Experimentally, MgZn3O4 (alloy, P63mc) has a band gap of 3.83 eV (film, optical absorption).
Task: estimate the DD-RSH-CAM result for a neutral oxygen monovacancy (VO) (next to 1 Mg and 5 Zn) in MgZn3O4 (magnesium zinc oxide) [Cmmm] (calculated in a cell of 32 atoms).
Answer: theoretical largest gap near EF 2.964 eV and theoretical occupied-unoccupied gap 2.964 eV